Simulation summary

We ran HSE12s+SOC on PtPd2Au (P4/mmm) ((001)-plane biaxial strain: +2%) and found that its volume is 15.6 Å³ per atom.

When SnGe11 (C222) ((010)-plane biaxial strain: -0.5%) is calculated with GFN1-xTB (tight binding), the volume is 24.8 Å³ per atom.

When C6Br4O6Ru2 (C2/m) is calculated with rVV10, the volume is 19.3 Å³ per atom.

We ran rev-vdW-DF2 on CuAl2Se4 (R-3m) and found that its volume is 22.9 Å³ per atom.

When SrCu2SiS4 (I-4) is calculated with PET-OMat-S (machine-learned potential), the volume is 21.5 Å³ per atom.

When Co3Zn (R-3m) is calculated with optPBE-vdW, the volume is 11.6 Å³ per atom.

When PuO (R-3m) (+2.4% uniaxial strain along [1-100]) is calculated with DFT (PBEsol), the volume is 14.2 Å³ per atom.

We ran DFT (PBEsol) on GdNi2P2 (I4/mmm) and found that its volume is 13.8 Å³ per atom.

When Ti2WAl2 (C2/m) (at 5 GPa) is calculated with BEEF-vdW, the volume is 15.6 Å³ per atom.

When FeB-type manganese monoboride ((010)-plane biaxial strain: -0.75%) is calculated with SevenNet-0 (machine-learned potential), the volume is 8.3 Å³ per atom. Experiment gives unstrained MnB (Pnma) a volume of 8.59 Å³/atom (300 K, diffraction).

We ran PET-OMat-S (machine-learned potential) on Cd4Zn2S3Te3 (Cm) ((001)-plane biaxial strain: +1%) and found that its volume is 29.0 Å³ per atom.

When Lu2CCl2 (R-3m) is calculated with PET-MAD-S 1.6+D3(BJ) (machine-learned potential), the volume is 20.0 Å³ per atom.

We ran DFT (PBEsol) on Ru2Ni6Si3Ge (Pm) ((100)-plane biaxial strain: +0.5%) and found that its volume is 11.6 Å³ per atom.

When W5VN6 (P3m1) is calculated with r2SCAN meta-GGA, the volume is 11.5 Å³ per atom.

When Cs2BaZn2S4 (C2/m) is calculated with DFT (PBEsol), the volume is 29.0 Å³ per atom.

When LaZnGa2Al4 (P4/mmm) is calculated with DFT (PBEsol), the volume is 19.0 Å³ per atom.

We ran EAM (force field) on Ta4Mo3 (C2/m) and found that its volume is 16.9 Å³ per atom.

When CrPt4Au3 (I4/mmm) is calculated with DFT (PBEsol), the volume is 15.4 Å³ per atom.

When CuSn2Sb3 (Cm) is calculated with DFT (PBEsol), the volume is 31.0 Å³ per atom.

We ran DFT (PBEsol) on GeSi4C (Imm2) (under uniaxial strain of +2.4% in the [010] direction) and found that its volume is 17.1 Å³ per atom.

We ran DFT-LDA on V4AuAlGe2 (P-6m2) and found that its volume is 13.9 Å³ per atom.

When Ta8Cr (I4/mmm) is calculated with DFT (PBEsol), the volume is 17.0 Å³ per atom.

When Si2CN4 (Aea2) (under uniaxial strain of +1% in the [010] direction) is calculated with r2SCAN meta-GGA, the volume is 13.2 Å³ per atom.

When Ni4Re (I4/m) is calculated with PET-OMat-S (machine-learned potential), the volume is 11.5 Å³ per atom.

When IrRuZnGa (F-43m) ((110)-plane biaxial strain: +1%) is calculated with r2SCAN meta-GGA, the volume is 13.7 Å³ per atom.

We ran r2SCAN meta-GGA on ScSb2 (P4/nmm) and found that its volume is 24.9 Å³ per atom.

We ran DFT (PBEsol) on Pt7Pb (Fm-3m) (-2% biaxial strain in the (110) plane) and found that its volume is 15.8 Å³ per atom.

When Pb3Sn3Se4Te2 (C2/m) is calculated with DFT (PBEsol), the volume is 29.1 Å³ per atom.

When CoGaGe (P4/nmm) ((001)-plane biaxial strain: -1.2%) is calculated with DFT-LDA (remark: doubtful), the volume is 13.4 Å³ per atom.

When NiCo4Ge2 (R-3m) is calculated with DFT (PBEsol), the volume is 11.7 Å³ per atom.

We ran r2SCAN meta-GGA on U2NiAgSn2 (P-6m2) and found that its volume is 20.8 Å³ per atom.

We ran PET-OMat-S (machine-learned potential) on Zn2HgSe3 (P1) and found that its volume is 23.4 Å³ per atom.